Computed values

[MS2] WMnB₈ (#10): net moment = 0.07 μB per atom
[PBE+D3(BJ)] ScB₃N₄ (#44): volume = 10.4 Å³ per atom
[DFT (LDA)] TiW (#65): density of states within about 0.2 eV of the Fermi level = 1.308 states/eV per atom, mean Fermi velocity = 4.305 10⁵ m/s
[DFT-PBEsol] Cu₂ScGaO₄ (#164): static permittivity = 12.0
[DFT-PBEsol] rhombohedral BiFeO3 (R3c): volume = 12.1 Å³ per atom [experiment: volume 12.48 Å³/atom (diffraction)]
[DFT-PBE] ScIn₂GaN₄ (#156), at 10 gigapascals: change in volume = -6.284 %
[DFT-r2SCAN] In₅AlP₆ (#8): mean electron mass = 0.11 electron masses
[GFN1-xTB (tight binding)] Ga₂O₃ (#148), +2.4% [0001] uniaxial strain: volume = 10.9 Å³ per atom [experiment: unstrained Ga2O3 (C2/m): volume 10.44 Å³/atom (273 K, diffraction)]
[DFT-PBE] PtNiSi₂ (#26), -1% [010] uniaxial strain: longest distance from Pt to its first shell of neighbours = 2.824 Å, mean transverse strain = 0.329 %
[DFT (LDA)] Ni₃Sn₂Sb₂ (#12): lattice constant a = 12.03 Å, lattice constant b = 3.991 Å, lattice constant c = 5.169 Å, density = 9.011 g/cm³, mean distance to the nearest neighbour = 2.531 Å, β of the conventional cell = 102.6 °
[DFT-r2SCAN] In₅N₂As₃ (#5): energy of formation = -0.18 eV per atom
[MACE-MPA-0 (machine-learned potential)] Ti₂PtCu (#99): volume = 15.1 Å³ per atom